DFT results

| formula | space group | system | functional | remark | volume [Å³ per atom] | experimental value |
|---|---|---|---|---|---|---|
| Sr<sub>2</sub>Li<sub>2</sub>CoO<sub>2</sub>S<sub>2</sub> | I4/mmm | -0.75% uniaxial strain along [001] | MACE-MPA-0 (machine-learned potential) | doubtful: it relaxed to a cell whose proportions differ from the given one's by over 8% | 16.1 | - |
| Ge<sub>2</sub>Te<sub>2</sub>SSe | Cm | - | r²SCAN+D3(BJ) | - | 32.2 | - |
| alpha-oxygen | C2/m | at 6 GPa | rev-vdW-DF2 | - | 12.2 | - |
| H<sub>2</sub>HgNCl | Pmma | +1% uniaxial strain along [010] | LDA | - | 13.8 | - |
| MgIrP | P-6m2 | - | PBEsol | - | 16.5 | - |
| CaLaPdZn<sub>2</sub> | Imm2 | +1.2% biaxial strain in the (100) plane | SevenNet-l3i5 (machine-learned potential) | - | 23.4 | - |
| PbSn | R-3m | -2% uniaxial strain along [1-100] | r2SCAN | - | 38.4 | - |
| Hg<sub>5</sub>SSe<sub>2</sub>Te<sub>2</sub> | R3m | - | Stillinger-Weber (force field) | - | 29.6 | - |
| AgGaP<sub>2</sub>Se<sub>4</sub>S<sub>2</sub> | C2 | - | PET-OMat-S+D3(BJ) (machine-learned potential) | - | 22.4 | - |
| Ca<sub>3</sub>W<sub>2</sub>P<sub>6</sub> | I4/mmm | - | PET-OMat-S (machine-learned potential) | - | 22.5 | - |
| Zn<sub>4</sub>CuSi | P4/mmm | - | r²SCAN+SOC | - | 15.8 | - |
| BeAg₂SiS₄ | I4̄ | - | PBEsol | - | 18.5 | - |
| rhombohedral lanthanum aluminate | - | -4.5% biaxial strain in the (0001) plane | r²SCAN+D3(BJ)-ATM | - | 10.1 | unstrained LaAlO3 (R-3c): volume = 11.05 Å³/atom (diffraction) |
| Cs<sub>3</sub>RbH<sub>4</sub>Se<sub>4</sub> | P1 | - | HSE06 | - | 33.9 | - |
| TaFe<sub>2</sub>In | Fm-3m | - | LDA | - | 13.5 | - |
| DyWO<sub>4</sub> | Cmmm | - | PET-OMat-S (machine-learned potential) | - | 13.6 | - |
| Y<sub>2</sub>N | P-3m1 | - | WC | - | 20.5 | - |
| VCoGe | F-43m | - | LDA | - | 13.1 | - |
| CuSnS<sub>3</sub> | R-3 | - | HSE06+D3(BJ) | - | 19.8 | - |
| Ge<sub>4</sub>SnTe<sub>5</sub> | R-3m | - | PBEsol | - | 26.7 | - |
| Ga2Se2Te | R-3m | +1% biaxial strain in the (0001) plane | r²SCAN+rVV10 | - | 23.9 | unstrained Ga2Se2Te (I41md): volume = 28.26 Å³/atom (diffraction) |
| yttrium(III) selenide | Fddd | - | SOGGA11 | - | 30.1 | - |
| La3O4I | P4/mmm | - | r2SCAN | - | 21.1 | - |
| Ge<sub>3</sub>Si | Pmma | - | LDA | - | 21.2 | - |